Within r²SCAN, α-MnMoO4 is found to have a cell length a of 10.476 Å, a cell length b of 9.475 Å, a c lattice constant of 7.140 Å and an interaxial angle β of 106.68 degrees. Measurements on it find a = 10.469, b = 9.516, c = 7.143 Å (single crystal, single-crystal X-ray diffraction, on the paper's own axes).
CoCO3 (space group R-3c, No. 167) was studied in optB88-vdW, where its cell length a equals 4.676 Å and its c lattice constant equals 14.803 Å. Experimentally, it has a = 4.658, c = 14.958 Å (calcite type (cobalticalcite), 299 K, X-ray diffraction).
Within revPBE+D3, CeTe3 (space group Cmcm, No. 63) is found to have a cell length a of 4.342 Å, a cell length b of 24.597 Å and a c lattice constant of 4.350 Å. Experimentally, CeTe3 (Cmcm) has b = 26.02 Å (single crystal, X-ray diffraction, on the paper's own axes).
Within PBE+D3, Tl2O (space group R-3m, No. 166) is found to have a cell length a of 3.568 Å and a c lattice constant of 37.841 Å. In the lab, it shows a = 3.516, c = 37.67 Å (trigonal).
CsCl-type TlCl was studied in revPBE, where its cell length a equals 4.003 Å. Experiment gives it a = 3.84 Å.
vacancy-ordered double perovskite Rb2TeBr6 (space group Fm-3m, No. 225) was studied in PBE+D3, where its cell length a equals 10.781 Å. As measured, it has a = 10.713 Å (X-ray diffraction).
Within r2SCAN0, ZrSnS3 (space group Pnma, No. 62) is found to have a cell length a of 9.426 Å, a cell length b of 3.730 Å and a c lattice constant of 14.259 Å. In experiments on ZrSnS3 (Pnma), a = 9.188, b = 3.717, c = 13.839 Å (295 K, diffraction, on the paper's own axes).
Within PBE+D3, corundum-type V2O3 (space group R-3c, No. 167) is found to have a cell length a of 4.845 Å and a c lattice constant of 14.219 Å. As measured, it has a = 4.952, c = 14.002 Å (diffraction).
Within PBE, A15 Mo3Al is found to have a cell length a of 4.969 Å. Experiment gives Mo3Al (Pm-3n) a = 4.95 Å (A15).
Ba3V4O13 (space group C2/c) was studied in r2SCAN+D4, where its cell length a equals 15.947 Å, its cell length b equals 8.848 Å, its c lattice constant equals 10.194 Å and its interaxial angle β equals 112.05 degrees. Measurements on Ba3V4O13 (C2/c) find a = 16.107, b = 8.949, c = 10.171 Å (powder XRD, on the paper's own axes).
Heusler Mn2VGa (space group Fm-3m) was studied in PBEsol, where its cell length a equals 5.736 Å. Measurements on it find a = 5.905 Å (polycrystal, X-ray diffraction).
Within r2SCAN+rVV10, NbPt3 (space group P21/m) is found to have a cell length a of 4.881 Å, a cell length b of 5.550 Å, a c lattice constant of 9.311 Å and an interaxial angle β of 100.69 degrees. When it is measured, b = 5.537 Å (on the paper's own axes).